Simulation summary

We ran r2SCAN on a neutral vacancy on the C sublattice in TaNb5C4 (C2/m) and found that its vacancy formation energy of the most electronegative element is 1.58 eV and its total magnetic moment change ΔM upon vacancy formation is 0.00 μB.
When SrCa3O4 (Pm-3m) is calculated with r2SCAN (remark: without LO-TO splitting), the highest-frequency Γ mode without LO–TO splitting is 406 1/cm.
When Ra2MoO5 (P1) is calculated with HSE06, the E_form is -2.5 eV/atom.
We ran r²SCAN+D4 on the (0001) facet of rhombohedral bismuth(III) telluride (R-3m) and found that its VBM depth below vacuum is 5.7 eV. In the lab, Bi2Te3 (R-3m) shows an ionisation energy of 5.3 eV (photoemission threshold).
When Fr3As2Cl9 (Pnma) is calculated with r²SCAN, of the electrons alone, at long wavelengths, the refractive index n is 1.945 and the Δn is 0.018.
When Al15RhW8O48 (P312) is calculated with HSE06, the net magnetization is 0.0 Bohr magnetons per atom.
When rubidium thulium double tungstate (P-1) is calculated with HSE06 (remark: 4f levels left out), the calculated direct gap Eg^dir is 5.14 eV.
We ran r²SCAN+rVV10 on Nd2RhSi3 (P6/mmm) and found that its shear elastic modulus is 67 GPa and its Young's modulus is 167 GPa.
We ran r2SCAN on interstitial N in Ba2Y2O5 (C2/m) and found that its N-induced change in net cell magnetic moment (one atom added) is 1 μB.
When the (110) facet of Ho3GaO6 (Cmc21) is calculated with the study of adsorption in HSE06+D4 (starting from r²SCAN's structures) (remark: at this coverage), the H adsorption energy (HSE06+D4) is 1.09 eV.
When Nb36CrSi23 (Pmm2) is calculated with PBEsol, the calculated VBM–CBM gap is 0.0 eV.
We ran r²SCAN, against HSE06's band edges on Al on the Si site in α-quartz silicon dioxide (P3221) and found that its EA − EV is 2.55 eV, its distance of the deepest charge transition level from the closer band edge is 2.55 eV, its defect PL peak position is 3.81 eV and its classical capture barrier is 2.57 eV.
When the (101) facet of ZnSnBi2 (I-42d) is calculated with r²SCAN+rVV10, the γ_surf is 0.6 J/m^2.
We ran r²SCAN+rVV10 on the (110) surface of AuCd8In15Ge8As32 (I-4) and found that its γ_surf is 0.7 J/m^2.
When Sr2IrZn (R3m) is calculated with rev-vdW-DF2, the E_form is -0.3 eV/atom.
We ran HSE06, of the electrons alone, at long wavelengths on orthorhombic lanthanum yttriate (Pnma) and found that its refractive index n is 2.000 and its Δn is 0.057.
When uranium rhodium germanide (Pnma) is calculated with r2SCAN, the net magnetization is 0.0 Bohr magnetons per atom. Measurements on URhGe (Pnma) find a saturation moment per atom of 0.1357 μB (single crystal, 2 K, SQUID magnetometry).
When the (001) facet of La6Fe9Al5 (I4/mcm) is calculated with r2SCAN (remark: on (001), with the saddle 2.53 eV below the gas), the dissociative adsorption barrier of gas-phase N2 (r2SCAN) is 0.00 eV.
When the (100) facet of yttrium digermanate (P21/c) is calculated with r2SCAN, the γ_surf is 1.1 J/m^2.
When the (0001) facet of ScZr3 (P63/mmc) is calculated with r²SCAN+rVV10, the work function is 4.2 eV.
We ran r2SCAN on Cs3TaO4 (Pnma) and found that its bulk modulus K is 27 GPa.
We ran r2SCAN on SrMn4O8 (I4/m) and found that its shear elastic modulus is 52 GPa and its Young's modulus is 142 GPa.
We ran r2SCAN on H at an interstitial site in vanadium tetraphosphide (C2/c) and found that its single-atom hydrogen binding energy in the host is -0.56 eV, its effective volume of one added hydrogen atom is -0.9 Å3 and its H-induced change in net cell magnetic moment (one atom added) is 1 μB.
When thiourea (CH4N2S) (Pnma) is calculated with HSE06, the calculated VBM–CBM gap is 4.4 eV.
When Al7TaSi16O42(O2)3 (P1) (no spin) is calculated with r²SCAN+rVV10, the ρ is 3.05 g/cm3 and the atomization energy per atom is 6.39 eV/atom.
When Na2ZnSnS4 (Pmn21) is calculated with HSE06, the V/N is 25 Å³ per atom.
When the (13-1) facet of Ta11RuSi24 (C2) is calculated with PBEsol, the γ_surf is 2.4 J/m^2.
When Bi4Ge5IrO18 (Pm) is calculated with r2SCAN, the V/N is 15 Å³ per atom.
We ran r2SCAN on Ni5ZnGa2 (Cmmm) and found that its ρ is 9.09 g/cm3, its formation energy ΔEcp relative to the most competing phases is -7 meV per atom, its atomization energy per atom is 4.12 eV/atom and its N(EF) is 0.27 per eV per atom.
We ran r2SCAN on Hf2PdSb3 (P-4m2) and found that its shear elastic modulus is 39 GPa and its Young's modulus is 104 GPa.
We ran HSE06 on Ga2GeS (I-42d) and found that its E_form is -0.4 eV/atom.
We ran the study of a defect (r²SCAN, against HSE06's band edges) on P at an interstitial site in InGa3O6 (P-1) and found that its ΔEf of the defect at midgap under optimal growth conditions for its formation is -0.25 eV and its formation energy of the interstitial with the Fermi level at midgap, referenced to the pure element is -1.59 eV.